Within PBEsol, tetragonal CdAs₂ [I4₁22, no. 98] (remark: without LO-TO splitting) is found to have a highest-frequency Γ mode without LO–TO splitting of 253 cm-1. Within LDA, tetragonal Ti₂WCu [P4/mmm, no. 123] is found to have a ΔHf of -0.1 eV atom⁻¹. monoclinic ordered Sr₀.₇₅Ca₀.₂₅Se₂ [P2, no. 3] (+1.6% uniaxial strain along [001]) was studied in HSE06, where its distance from selenium to the furthest atom in its first coordination sphere equals 2.413 Å and its avg. transverse strain εT equals -0.687 %. tetragonal SnO₂ [I-4, no. 82] was studied in HSE06, where its average volume per atom equals 25 A^3/atom. In the lab, SnO2 (P42/mnm) shows a volume of 11.91 Å³/atom (diffraction). wurtzite GaN (+3% biaxial strain in the (10-10) plane) was studied in Tersoff (force field), where its strain energy per atom equals 22.77 meV atom⁻¹ and its mean in-plane stress (negative in compression) equals 10.40 GPa. Ti6PdIn [Pm-3] was studied in PBEsol (remark: doubtful: the average over energy may be far from the value at the Fermi level itself, and can even change the other way), where its D(E) averaged from about 0.2 eV below to about 0.2 eV above EF equals 1.277 states/eV per atom. Within HSE06, FrNa4Br5 [Immm] is found to have a calculated Eg^dir of 4.870 eV. Within MACE-MPA-0 (machine-learned potential), rhombohedral CrCu₃TeSe₃ [R3m, no. 160] is found to have a Hill-averaged shear modulus GH of 14.87 GPa, a polycrystalline Young's modulus (Hill) of 37.12 GPa, a highest Gamma-point phonon wavenumber of the calculated cell of 292.0 cm-1, a CrCu₃Se₄–CrCu₃Te₄ mixing energy (P-43m endmembers as reference) of -4.667 meV atom⁻¹, a Poisson's ratio (Voigt–Reuss–Hill average) of 0.248 and a longitudinal sound velocity vl (polycrystalline) of 2.912 km/s. Within PBEsol, orthorhombic In₄AlP₄As [Imm2, no. 44] (+3% biaxial strain in the (010) plane) is found to have an average volume per atom of 26 A^3/atom. Within optB88-vdW, orthorhombic Al₂Te₅ [Cmc2₁, no. 36] is found to have a calculated energy band gap of 1.1 eV. Within HSE06, orthorhombic Al₃BSb₄ [Pmm2, no. 25] is found to have a density of 4.586 g/cc, an average nearest-neighbor distance of 2.482 Å, a unit cell dimension a of 4.164 Å, a b-axis length of 8.415 Å, a c-axis length of 5.982 Å and an average distance from the Sb site to its first coordination shell of 2.528 Å. Within AM05, NbW2Mo9 [Immm] is found to have a calculated energy band gap of 0.0 eV. rhombohedral ordered Ba₀.₂₅Ca₀.₇₅Si₂ [R32, no. 155] was studied in r2SCAN, where its min. optical phonon freq. at Γ (imag. as negative) equals 71.67 cm-1. hexagonal MoN [P6₃/mmc, no. 194] (+0.75% uniaxial strain along [0001]) was studied in LDA, where its D(E) averaged from about 0.2 eV below to about 0.2 eV above EF equals 0.377 states/eV per atom, its strain energy per atom equals 1.206 meV atom⁻¹ and its uniaxial stress σ (positive in tension) equals 5.576 GPa. trigonal HfZr₂TaN₄ [P3m1, no. 156] was studied in RPA@r2SCAN, where its ΔHf equals -1.6 eV atom⁻¹. Within r2SCAN, cubic As₃BN₄ [P-43m, no. 215] (on the lattice of In3BN4) is found to have a min. optical phonon freq. at Γ (imag. as negative) of -258.1 cm-1.